{"formula": "WMoS4", "sg": "P-6m2", "case": "-1% uniaxial strain along [11-20]", "xc": "HSE06+D3(BJ)", "calculated smallest direct gap [eV]": 1.977, "expt.": "unstrained WMoS4 (alloy, P63/mmc): smallest direct gap 1.85 eV (photoluminescence)"}
{"formula": "trigonal BaIn₂H₂", "sg": "#164", "xc": "HSE", "K0 [GPa]": 35}
{"formula": "Rb4SSe", "sg": "P4/mmm", "case": "+1% biaxial strain in the (001) plane, other dimensions held", "xc": "vdW-DF-cx", "calculated bandgap energy [eV]": 1.91}
{"formula": "orthorhombic ordered PbHf₀.₅Ti₀.₅O₃", "sg": "#44", "case": "at a pressure of 8 GPa", "xc": "HSE", "volume [A^3/atom]": 13.3}
{"formula": "orthorhombic Ba₂Zn₂Al", "sg": "#71", "xc": "HSE", "calculated bandgap energy [eV]": 0.00}
{"formula": "AlSiO3", "sg": "P-31m", "xc": "PBEsol+D3(BJ)", "electron effective mass m* [m0]": 1.18}
{"formula": "monoclinic ordered CuBS₁.₅Se₀.₅", "sg": "#5", "case": "(001) biaxial strain, ε = -2%", "xc": "HSE", "calculated bandgap energy [eV]": 2.51}
{"formula": "Co3RhSi8", "sg": "P422", "xc": "vdW-DF3-opt1", "volume [A^3/atom]": 12.6}
{"formula": "cubic Ca₄TeO₃", "sg": "#221", "xc": "MS1", "enthalpy of formation [eV/atom]": -2.02}
{"formula": "tetragonal magnesium boron nitride (Mg₃BN₃)", "sg": "#123", "case": "uniaxially strained by +1.2% along [001]", "xc": "GGA-PBEsol", "remark": "doubtful", "lattice contribution to the c-axis thermal conductivity at room temperature [W/(m·K)]": 11.04}
{"formula": "hexagonal TeAsBr", "sg": "#186", "xc": "LDA", "elastic stiffness c13 [GPa]": 18.17, "elastic stiffness c33 [GPa]": 41.81, "elastic stiffness c44 [GPa]": 15.94, "polycrystalline Poisson's ratio ν (Hill average)": 0.255}
{"formula": "rhombohedral Ga₄BP₄Sb", "sg": "#160", "xc": "GGA-PBEsol", "K0 [GPa]": 82}
{"formula": "rhombohedral PtNiGe₂Si₂", "sg": "#166", "xc": "RPA@r²SCAN", "enthalpy of formation [eV/atom]": -0.17}
{"formula": "hexagonal ordered Li₃As₀.₅P₀.₅", "sg": "#187", "case": "superlattice, 1/1 stacking", "xc": "GGA-PBEsol", "enthalpy of formation [eV/atom]": -0.71}
{"formula": "CsRbLi2S2", "sg": "P4mm", "xc": "SG4", "elastic stiffness c13 [GPa]": 13.96, "elastic stiffness c33 [GPa]": 25.29, "elastic stiffness c44 [GPa]": 12.72, "polycrystalline Poisson's ratio ν (Hill average)": 0.219, "aggregate compressional wave velocity VP [km s⁻¹]": 3.486, "isotropic aggregate VS [km s⁻¹]": 2.092}
{"formula": "monoclinic MoGaOI₄", "sg": "#5", "xc": "TASK", "maximum atom-resolved spin moment [Bohr magnetons]": 1.301}
{"formula": "trigonal Hf₃TaAl₂C₂", "sg": "#156", "xc": "GGA-PBEsol", "DOS within ~0.2 eV of EF [states/eV per atom]": 0.332, "G_VRH [GPa]": 116.7, "isotropic Young's modulus in the Voigt–Reuss–Hill (VRH) scheme [GPa]": 281.2, "elastic stiffness c11 [GPa]": 317.8, "elastic stiffness c12 [GPa]": 73.89, "elastic stiffness c13 [GPa]": 92.96}
{"formula": "hexagonal GaBNAs", "sg": "#187", "case": "at a pressure of 0.5 GPa", "xc": "MACE-MPA-0+D3(BJ) (machine-learned potential)", "remark": "doubtful: it relaxed to a cell whose proportions differ from the given one's by over 8%", "volume [A^3/atom]": 14.9}
{"formula": "Ba3CaTa2O9", "sg": "P-3m1", "xc": "r²SCAN", "enthalpy of formation [eV/atom]": -3.34}
{"formula": "monoclinic CaMnS₂O₈", "sg": "#12", "xc": "MACE-MPA-0 (machine-learned potential)", "K0 [GPa]": 57}
{"formula": "rhombohedral ordered Cs₀.₅RbNa₁.₅As", "sg": "#166", "xc": "MACE-MPA-0 (machine-learned potential)", "enthalpy of formation [eV/atom]": -0.30}
{"formula": "Ga4PN3", "sg": "Pm-3m", "xc": "HSE", "calculated bandgap energy [eV]": 0.00}
{"formula": "beta-V2O5", "sg": "P21/m", "case": "-2.4% biaxial strain in the (001) plane", "xc": "SCAN+rVV10", "remark": "doubtful: the cell isn't fully relaxed", "strain energy Es [meV/atom]": 11.91, "average in-plane normal stress (+ tensile, − compressive) [GPa]": -7.565}
{"formula": "rhombohedral RbK₄AuAs₂", "sg": "#166", "xc": "HISS", "calculated bandgap energy [eV]": 1.70}